{"compound": "GeSSeSn", "space_group": "#26", "method": "HSE06", "theoretical smallest direct band-gap energy Eg,dir [eV]": 1.69}
{"compound": "Sr3(BO3)P", "space_group": "P63/mmc", "method": "HSE06", "theoretical smallest direct band-gap energy Eg,dir [eV]": 3.16, "theoretical band gap with SOC [eV]": 2.91}
{"compound": "La₃O₆Y", "space_group": "#148", "method": "r2SCAN", "theoretical smallest direct band-gap energy Eg,dir [eV]": 4.32}
{"compound": "AlFe₄GaTa₂", "space_group": "#123", "method": "HSE06", "theoretical smallest direct band-gap energy Eg,dir [eV]": 1.78}
{"compound": "AsCsGa₂O₉RbTa", "space_group": "#6", "method": "r2SCAN", "theoretical smallest direct band-gap energy Eg,dir [eV]": 4.19}
{"compound": "Al₅Ga₂P₅S₃", "space_group": "#36", "method": "r²SCANh", "theoretical smallest direct band-gap energy Eg,dir [eV]": 3.15, "density ρ [g cm⁻³]": 2.76}
{"compound": "AlAs₂GaGeSi", "space_group": "#156", "method": "r²SCAN+rVV10", "theoretical smallest direct band-gap energy Eg,dir [eV]": 1.01}
{"compound": "m-HfO₂", "method": "HSE06", "theoretical smallest direct band-gap energy Eg,dir [eV]": 5.77, "theoretical band gap with SOC [eV]": 5.69, "experiment": "smallest direct gap = 5.61 eV (monoclinic, powder, 300 K, diffuse reflectance), band gap = 6.0 eV (monoclinic, approximate)"}